Simulation summary

- Ca2LaCP (P4mm), +1.5% biaxial strain in the (001) plane, other dimensions held: DFT (PBEsol) density of states N(E) averaged over approximately EF ± 0.2 eV 0.120 states/eV per atom, elastic strain energy 3.571 meV/atom, average in-plane normal stress (+ tensile, − compressive) 1.752 GPa
- In2GeSiO7 (Cm), (001) biaxial strain, ε = -2%: PBE+D3 harmonic mean of the directional hole effective masses 1.880 m_0
- KTlCl2 (P-3m1): RPBE volume 37.0 Å3/atom
- As3SbSe3Te3 (Cm): DFT (PBEsol) volume 25.8 Å3/atom
- GdY (R-3m), lattice parameters set to LaY values: DFT (PBE) average nearest-neighbor distance 3.631 Å, average nearest-neighbor distance at the 12-coordinate Gd site 3.655 Å
- La2Ag4PbGa (R-3m): DFT (PBE) density of states N(E) averaged over approximately EF ± 0.2 eV 0.291 states/eV per atom
- ZnV2O6 (C2), +2.4% biaxial strain in the (001) plane: DFT (PBE) (remark: doubtful: this method may have relaxed the cell to another structure than the given one) maximum first-shell Zn–neighbour separation r_max 1.958 Å, strain along the (001) plane normal -1.549 %
- zincblende germanium carbide: r2SCAN meta-GGA ρ 5.886 g/cc, average nearest-neighbor distance 1.979 Å, lattice constant a 4.571 Å, minimum nearest-neighbour distance for Ge 1.979 Å
- ordered In0.5Ga0.5P (P3m1), (0001) biaxial strain, ε = +0.8%: MACE-MPA-0 (machine-learned potential) (remark: without LO-TO splitting) highest phonon wavenumber at q = 0 (without LO–TO splitting) 335 cm-1; vs experiment: unstrained In0.5Ga0.5P (alloy, F-43m): highest zone-centre phonon = 372 cm⁻¹ (infrared transmission)
- indium disilicate (In2Si2O7) (C2/m): MACE-MPA-0 (machine-learned potential) formation energy -2.41 eV per atom
- LiSc2Ga2 (P4/mbm): r2SCAN meta-GGA lattice constant a 6.842 Å, unit cell dimension c 4.110 Å, ρ 4.078 g/cc, average nearest-neighbor distance 2.709 Å, shortest Sc nearest-neighbour distance 2.815 Å, maximum first-shell Sc–neighbour separation r_max 3.612 Å
- Ba2TiO4 (I4/mmm), on the lattice of Ba2HfO4: DFT (PBE) (remark: without LO-TO splitting) highest phonon wavenumber at q = 0 (without LO–TO splitting) 493 cm-1